Computed values

Crystal  Space group  Case  lab value  Method  Calculated E_g^dir [eV]
cubic lanthanum aluminate  Pm-3m  (001) biaxial strain, ε = -1%  unstrained LaAlO3 (perovskite, R-3c): band gap 5.6 eV  HSE06@PBE  5.179
ZnCdIn4O8  F-43m  -  -  rSCAN  1.716
rhombohedral sodium hexafluoroarsenate  -  -  -  GW (G0W0@PBE)  9.444
Mo1 Se1 Te1  R3m  (0001) biaxial strain, ε = +2%  -  HSE06@PBE  1.580
2H-silicon carbide  -  -1% axial strain in the [11-20] direction  unstrained SiC (cubic, F-43m): smallest direct gap 6.0 eV (300 K)  PBE0@PBE  5.757
AlSc3O6  R3  -1.5% uniaxial strain along [0001]  -  AM05  4.383
tin dioxide (SnO2)  P6_222  lattice fixed to that of TiO2  unstrained SnO2 (P42/mnm): band gap 3.6 eV (bulk)  mBJ  4.311
PZT 50/50 (Pb2ZrTiO6)  P4/mmm  -  -  revPBE  2.390
high-temperature clinoenstatite (MgSiO3)  C2/c  +0.5% biaxial strain in the (010) plane  unstrained MgSiO3 (enstatite, Pbca): band gap 8.8 eV (300 K, normal-incidence specular reflectance)  DFT-PBE  4.665
2H-WSe2  P63/mmc  at 1 GPa  WSe2 (2H, P63/mmc) at ambient pressure: smallest direct gap 1.78 eV (single crystal, 117 K, A exciton series limit, n = 2 to 5, thickness above 200 nm, exciton absorption series)  PBEsol0  2.906
Al2 Ba1 Nb2 O12 Pb3  I4mm  -  -  DFT-PBEsol  1.075
cubic lanthanum gallate  -  under an applied pressure of 4 GPa  LaGaO3 (orthorhombic perovskite, Pnma) at ambient pressure: band gap 4.4 eV  PBEsol+SOC  3.496
Bi1 Sb1 Se1 Te2  -  2D form, in-plane uniaxial ε = +4.5%, ⊥ shortest lattice translation, other dimensions kept constant  -  PBE0@PBE  1.675
Pb2LaTaO6  C2/m  on the lattice of Ba2LaTaO6  -  HSE06@PBE  3.130
B3 zinc oxide  -  -  band gap 3.27 eV (zinc blende)  r2SCAN+D3(BJ)  1.153
cubic CsPbBr3  Pm-3m  -0.75% biaxial strain in the (001) plane  -  DFT (LDA)  1.047
β-indium monoselenide  -  -  band gap 1.27 eV (300 K, optical absorption)  GW (G0W0@PBE)  0.927
hawleyite (cadmium sulfide)  -  -  band gap 2.42 eV (sphalerite, 298 K)  DFT-HSE06  2.081
Ge2 Pb1 Te3  Immm  -  -  HSE06@PBE  0.819
Cd1 Ge1 O4 Sn2  Cm  -  -  HSE06@PBE  1.318
ordered Hf0.5Zr0.5Se2  P-4m2  -  -  DFT-PBE  0.391
ordered Ge1.5Si1.5N4  C2  +1.6% axial strain in the [001] direction  -  mBJ  4.097
Al2 In1 N3  Cm  (100) biaxial strain, ε = +1.6%  -  PBE+D3  1.802
tetragonal lead titanate  P4mm  -  -  HSE03  3.714
H2 Li2 O1 S1  Pm  -  -  DFT-r2SCAN  3.960
Ge3 Si2 Zr1  P3m1  -  -  DFT-HSE06  0.862
O5 Ta1 V1  P2_1/m  (001) biaxial strain, ε = +3.6%  -  DFT-HSE06  3.490
rutile titanium dioxide  P4_2/mnm  biaxially strained by +1% in the (001) plane, cell otherwise fixed  unstrained TiO2 (rutile, P42/mnm): smallest direct gap 3.2 eV  GFN1-xTB (tight binding)  1.508
In3BN4  Pm  -  -  LAK  0.643
Ge2 N4 Si1  I-42d  (001) biaxial strain, ε = -2%  -  HSE06@PBE  4.462
Ba3 O9 Ti2 Zr1  Cmm2  (100) biaxial strain, ε = +1.6%  -  DFT-PBEsol  2.315
thortveitite (scandium disilicate)  C2/m  (001) biaxial strain, ε = +3%  -  GLLB-SC  7.760